Computed values

Formula & Space group & Theory & Remark & Result & observed \\
\hline
CdMgBa & P$\bar{6}$m2, hexagonal & DFT-HSE06 & without LO-TO splitting & highest phonon wavenumber at q = 0 (without LO–TO splitting) 175 cm^-1 & - \\
SiH$_{3}$I & Pmn2$_{1}$, orthorhombic & HSE06+D3 & - & average volume per atom 21.9 Å3/atom & SiH3I (P21/c): volume 19.59 Å³/atom (diffraction) \\